First-principles data

We ran PBEsol on InAlPAs [Pmm2, #25] and found that its unit-cell parameter a is 4.067 Å, its unit-cell parameter b is 4.093 Å, its c-axis length is 5.773 Å, its ρ is 4.280 g/cm3, its average nearest-neighbour interatomic distance is 2.451 Å and its minimum distance from P to its nearest neighbors is 2.400 Å.

When Sr5Si3 [I4/mcm, #140] ((001)-plane biaxial strain: +1.5%) is calculated with PBEsol, the unit-cell parameter a is 8.092 Å, the c-axis length is 15.44 Å, the ρ is 3.432 g/cm3, the average nearest-neighbour interatomic distance is 3.073 Å, the minimum distance from Si to its nearest neighbors is 2.457 Å and the largest Si–ligand distance in the first coordination shell is 3.413 Å. Experimentally, unstrained Sr5Si3 (I4/mcm) has a = 8.089, c = 15.733 Å (298 K, diffraction).

When Nb3VCN3 [Pmm2, #25] ([010] axis strained uniaxially by +1%) is calculated with PBE, the unit-cell parameter a is 3.079 Å, the unit-cell parameter b is 4.418 Å, the c-axis length is 6.194 Å, the ρ is 7.562 g/cm3, the average nearest-neighbour interatomic distance is 2.143 Å and the minimum distance from Nb to its nearest neighbors is 2.147 Å.

We ran PBEsol on Sn3Si3CGe5 [P3m1, #156] and found that its unit-cell parameter a is 3.983 Å, its c-axis length is 19.75 Å, its ρ is 4.991 g/cm3 and its average nearest-neighbour interatomic distance is 2.372 Å.

When a sheet of WSe2 is calculated with LDA, the unit-cell parameter a is 3.226 Å, the unit-cell parameter b is 5.833 Å, the average nearest-neighbour interatomic distance is 2.518 Å and the separation of the outermost nuclei along the surface normal is 3.741 Å.

When BaHfInSi2 [Cmmm, #65] is calculated with PBE, the unit-cell parameter a is 10.94 Å, the unit-cell parameter b is 11.51 Å, the c-axis length is 3.894 Å, the ρ is 6.593 g/cm3, the average nearest-neighbour interatomic distance is 2.778 Å and the minimum distance from Si to its nearest neighbors is 2.353 Å.

When BeGeAs2 [P3m1, #156] is calculated with PBEsol, the unit-cell parameter a is 3.803 Å, the c-axis length is 6.280 Å, the ρ is 4.887 g/cm3 and the average nearest-neighbour interatomic distance is 2.299 Å.

We ran PBEsol on CsKNiF6 [F-43m] and found that its unit-cell parameter a is 8.549 Å, its ρ is 3.665 g/cm3 and its average nearest-neighbour interatomic distance is 2.069 Å.